Simulation summary

We ran BLYP on monoclinic CuF2 [P21/c] and found that its calculated direct band gap is 0.95 eV.
When GeS2 (Fdd2) is measured, a = 11.66, b = 22.34, c = 6.86 Å (diffraction, on the paper's own axes). We ran PBE0 on orthorhombic germanium(IV) sulfide (remark: it relaxed far from the starting structure) and found that its a-axis lattice constant is 10.937 Å, its b is 22.781 Å and its c-axis lattice parameter is 8.328 Å.
In experiments on RbCl (Fm-3m), the refractive index is 1.5016 (rock-salt, at 486 nm). When rock salt rubidium chloride is calculated with HSEsol (remark: of the electrons alone, at long wavelengths), the index of refraction (n) is 1.51 and the birefringence Δn is 0.000.
When SnCl2 (Pnma) is measured, the band gap is 3.9 eV. We ran CAM-B3LYP on cotunnite-type tin(II) chloride (based on the r²SCAN-rVV10 crystal structure) and found that its calculated electronic band gap is 6.7 eV.
Experimentally, Cr (Im-3m) has a shear modulus of 115 GPa (293 K, isotropic aggregate), a Young's modulus of 279 GPa (293 K), a Poisson's ratio of 0.21 (isotropic), a C11 of 350 GPa (bcc, single crystal, 298 K) and a C12 of 67.8 GPa (bcc, single crystal, 298 K). We ran OFR2 on bcc chromium metal and found that its isotropic shear modulus is 137 GPa, its isotropic Young's modulus is 317 GPa, its polycrystalline Poisson's ratio ν is 0.162, its elastic tensor component C11 is 414 GPa, its elastic tensor component C12 is 27.3 GPa and its elastic tensor component C13 is 27.3 GPa.
We ran optB86b-vdW on CsOH [Cmc21] and found that its calculated direct band gap is 3.94 eV.
Experimentally, CaH2 (Pnma) has a volume of 11.98 Å³/atom (diffraction). When cotunnite-type CaH2 [Pnma] is calculated with PET-MAD (a learned potential that was trained on r2SCAN), at its own relaxed structure and not DFT's, the average volume per atom is 12 Å^3/atom.
Experiment gives Ni2P (P-62m) a formation enthalpy of -44 kcal/mol, or -0.636 eV/atom (298 K). When hexagonal dinickel phosphide is calculated with PET-OMATPES (a learned potential that was trained on r2SCAN), at its own relaxed structure and not DFT's, the E_form is -0.5 eV per atom.